Calculated properties

Calculations on epsilon-FeSi [P2<sub>1</sub>3] (+1% biaxial strain parallel to (111), zero out-of-plane strain) with CHGNet 0.3.0 (machine-learned potential) yield an energy relative to the unstrained cell of 1.350 meV/atom and a mean in-plane stress, positive in tension of 1.966 GPa.
With DFT-r2SCAN, we obtain for Mo<sub>5</sub>Al<sub>3</sub> [I4/mcm] a calculated band gap of 0.0 eV.
With DFT (LDA), we obtain for CsPt<sub>2</sub>Se<sub>3</sub> [R-3m] ((10-10) biaxial strain, ε = -1%) (remark: doubtful) a mean electron effective mass of 0.34 m_e.
Calculations on ZnSn<sub>2</sub>GeO<sub>4</sub> [Cm] with SevenNet-l3i5 (machine-learned potential) yield a formation energy of -1.2 eV/atom.
Calculations on Sr<sub>5</sub>Cr<sub>3</sub>O<sub>10</sub> [I4/mmm] with DFT-r2SCAN yield a calculated gap between filled and empty bands at the mesh's k-points, which can be wider than the band gap (0 if under 0.1 eV) of 0.00 eV.
With DFT-PBE, we obtain for ZrTa<sub>3</sub>Ge<sub>4</sub> [Pmm2] (lattice parameters set to ZrTa<sub>3</sub>Si<sub>4</sub> values) a density of states within about 0.2 eV of the Fermi level of 0.479 states/eV per atom.
Calculations on Ga<sub>3</sub>Al<sub>2</sub>N<sub>2</sub>Sb<sub>3</sub> [R3m] with DFT-PBE yield a density of 5.189 g/cm³, a mean distance to the nearest neighbour of 2.276 Å, a lattice constant a of 3.800 Å, a lattice constant c of 50.41 Å and a mean distance from the N site to its 4 nearest neighbours of 2.156 Å.
In experiments on NaCrSe2 (R-3m), the volume is 20.50 Å³/atom (300 K, diffraction). With PET-OMat-S (machine-learned potential), we obtain for NaCrSe<sub>2</sub> [R-3m] a volume of 21 Å³/atom.
Calculations on NaLiMn<sub>2</sub>S<sub>4</sub> [Pm] ((001) biaxial strain, ε = -3%) with DFT-PBE yield a calculated band gap of 0.0 eV.
Calculations on Co<sub>3</sub>IrSi<sub>4</sub> [R3] with PET-OMat-S (machine-learned potential) (remark: without LO-TO splitting) yield a highest zone-center phonon frequency of 430 cm-1.
Calculations on YScGa2O6 [P21/c] (-1% biaxial strain in the (001) plane) with DFT-PBEsol yield a longest distance from O to its first shell of neighbours of 2.238 Å and a strain normal to the (001) plane of 1.321 %.
With PBE+D3(BJ), we obtain for AuInBr<sub>4</sub> [C2/m] (remark: without LO-TO splitting) a highest zone-center phonon frequency of 181 cm-1.
Calculations on La<sub>11</sub>Ni<sub>4</sub>In<sub>9</sub> [Cmmm] with MACE-MPA-0 (machine-learned potential) yield a volume of 27 Å³/atom.
With PBE0@PBE, we obtain for a two-dimensional (2D) nanosheet of SnSSe a calculated band gap of 1.5 eV.
Calculations on Ca<sub>3</sub>AsCl<sub>3</sub> [Pm-3m] with DFT-r2SCAN yield a Poisson's ratio (Hill average) of 0.223, a longitudinal speed of sound in a polycrystal of 5.492 km/s, a transverse speed of sound in a polycrystal of 3.278 km/s and an elastic Debye temperature of 359.4 K.
With DFT (LDA), we obtain for Sn<sub>3</sub>STe<sub>2</sub> [P3m1] (ordered P3m1 structure with 17% unlike-atom pairs) a density of states within about 0.4 eV of the Fermi level of 0.109 states/eV per atom and an energy relative to the P-3m1 order with 33% unlike pairs of 0.827 meV/atom.
Calculations on PbCuTiO4 [I4mm] with rSCAN yield a density of states within about 0.2 eV of the Fermi level of 0.133 states/eV per atom.
In the lab, W0.5Mo0.5S2 (alloy, P63/mmc) at ambient pressure shows a band gap of 1.4 eV (photoluminescence at ambient conditions). With HSEsol, we obtain for ordered W<sub>0.5</sub>Mo<sub>0.5</sub>S<sub>2</sub> [C2/m] (at p = 1.5 GPa) a calculated band gap of 1.2 eV.
Measurements on CaCl2 (Pnnm) find a static permittivity of 10.5 (deformed rutile). Calculations on orthorhombic CaCl2 [Pnnm] with DFT-PBEsol yield a static dielectric constant of 7.
With rev-vdW-DF2, we obtain for HfSnS<sub>3</sub>Se [P3m1] (uniaxial strain ∥ [1-100]: +1.2%) a lattice constant a of 3.715 Å, a lattice constant c of 11.87 Å, a density of 5.567 g/cm³, a mean distance to the nearest neighbour of 2.591 Å, a shortest distance from S to its first shell of neighbours of 2.548 Å and a longest distance from S to its first shell of neighbours of 2.610 Å.
With rev-vdW-DF2, we obtain for ZrPd4Te5Se5 [P3m1] a density of states within about 0.4 eV of the Fermi level of 0.448 states/eV per atom.
With PET-MAD-S 1.6 (machine-learned potential), we obtain for Ga2AlP3 [I-4m2] (-2.4% biaxial strain in the (001) plane) (remark: without LO-TO splitting) a highest zone-center phonon frequency of 461 cm-1.
With DFT-PBEsol, we obtain for Pb<sub>2</sub>CaTa<sub>3</sub>O<sub>9</sub> [P4/mmm] ((001) biaxial strain, ε = +1%) a strain normal to the (001) plane of -0.523 %.
With PBEsol+D3(BJ), we obtain for Li4Au2GePb [R3m] a density of states within about 0.2 eV of the Fermi level of 0.257 states/eV per atom.